{"compound": "trigonal NaAgPtBr6", "space_group": "P312, #149", "method": "HSE06", "remark": "without LO-TO splitting", "highest optical phonon frequency at Γ [cm⁻¹]": 230}
{"compound": "monoclinic Mn3ZnS2Te2", "space_group": "Pm, #6", "system": "+1.2% shear, axes [001] and [010]", "method": "r2SCAN+rVV10", "maximum local spin moment [μB]": 4.429}
{"compound": "Heusler Co2MnSb", "space_group": "Fm-3m", "method": "HSE06", "magnetization M [μB/atom]": 1.51}
{"compound": "rhombohedral ScInS2", "space_group": "R3m, #160", "system": "biaxial ε∥ = -2.4%, (0001) plane", "method": "BLYP", "ΔE vs. the undeformed cell [meV per atom]": 9.206, "average of the two in-plane principal stresses (tension taken as positive) [GPa]": -2.556}
{"compound": "rhombohedral Na2SnTeO6", "space_group": "R3, #146", "method": "r2SCAN", "E_form [eV atom⁻¹]": -1.68}
{"compound": "8H-carborundum", "space_group": "P63mc, #186", "system": "under uniaxial strain of -1.5% in the [0001] direction", "method": "PBEsol", "calculated bandgap [eV]": 1.56, "lab value": "unstrained SiC (8H, P63mc): band gap 2.86 eV (indirect, exciton gap)"}
{"compound": "hexagonal Na3Sr3AsSb2", "space_group": "P-62m, #189", "system": "3 GPa", "method": "vdW-DF2", "average volume per atom [Å³ per atom]": 29.5}
{"compound": "monoclinic Sr2CaPbS4", "space_group": "P2/m, #10", "method": "RPA@r2SCAN", "E_form [eV atom⁻¹]": -2.06}
{"compound": "Y6Al2N", "space_group": "Fm-3m", "method": "SCAN+rVV10", "remark": "doubtful: the average over energy may be far from the value at the Fermi level itself, and can even change the other way", "density of states N(E) averaged over approximately EF ± 0.2 eV [states/eV per atom]": 0.782}
{"compound": "hexagonal Sc3Y2GaN6", "space_group": "P-6m2, #187", "method": "PBEsol", "lowest q = 0 optical phonon frequency ν_opt (minus sign if imaginary) [cm⁻¹]": -90.40}
{"compound": "rhombohedral GeBiSe3", "space_group": "R-3, #148", "method": "HSE12", "calculated bandgap [eV]": 1.10}
{"compound": "cubic Mg7Zn", "space_group": "Fm-3m, #225", "method": "LDA", "remark": "doubtful: the k-mesh, or the interpolation on it, may be too coarse", "density of states N(E) averaged over approximately EF ± 0.2 eV [states/eV per atom]": 0.437}
{"compound": "trigonal PtNiSi", "space_group": "P3m1, #156", "method": "r2SCAN", "electrical resistivity at 300 K [uOhm cm]": 10.6, "lab value": "PtNiSi (P-62m): resistivity 273 μΩ cm (polycrystal, 300 K, four-probe)"}
{"compound": "cubic NiPd3In8", "space_group": "Pm-3m, #221", "method": "MACE-MPA-0 (machine-learned potential)", "isotropic aggregate VS [km/s]": 1.811, "ΘD (elastic) [K]": 215.5}
{"compound": "monoclinic ScGaN2", "space_group": "C2/m, #12", "method": "r2SCAN", "E_form [eV atom⁻¹]": -1.14}
{"compound": "In6PSb5", "space_group": "C222", "system": "at 1 GPa", "method": "PBEsol", "remark": "without LO-TO splitting", "highest optical phonon frequency at Γ [cm⁻¹]": 293}
{"compound": "trigonal MgCaNi2P2", "space_group": "P-3m1, #164", "method": "HSEsol", "average volume per atom [Å³ per atom]": 14.8}
{"compound": "trigonal Al2BP3", "space_group": "P3m1, #156", "system": "-1.5% biaxial strain in (0001), no Poisson relaxation", "method": "DD-PBE0", "calculated smallest direct gap [eV]": 2.055}
{"compound": "hexagonal GaAl2N3", "space_group": "P63mc, #186", "system": "8 GPa", "method": "r2SCAN", "average volume per atom [Å³ per atom]": 10.4}
{"compound": "LaPtSn", "space_group": "P-6m2", "system": "-3.6% biaxial strain in the (11-20) plane, other dimensions held", "method": "PET-MAD-S 1.6 (machine-learned potential)", "ΔE vs. the undeformed cell [meV per atom]": 33.56, "average of the two in-plane principal stresses (tension taken as positive) [GPa]": -6.498}
{"compound": "monoclinic BiSO3F", "space_group": "P21/m, #11", "method": "N12", "E_form [eV atom⁻¹]": -1.57}
{"compound": "tetragonal MgAl2Se4", "space_group": "I-42m, #121", "system": "+3% biaxial strain in (001), no Poisson relaxation", "method": "LDA", "εs": 8.4}
{"compound": "YCoAl5", "space_group": "P4/mmm", "system": "+3% uniaxial strain along [100]", "method": "r2SCAN", "average volume per atom [Å³ per atom]": 17.4}
{"compound": "rhombohedral HgZn4Te5", "space_group": "R3m, #160", "system": "0.5 GPa", "method": "HSE06", "cell parameter a [Å]": 4.386, "c-axis lattice parameter [Å]": 53.86, "density ρ [g/cc]": 6.106, "average nearest-neighbour interatomic distance [Å]": 2.667, "shortest Zn–neighbor distance in the first coordination shell [Å]": 2.646, "longest Zn–neighbour distance in the first coordination sphere [Å]": 2.674}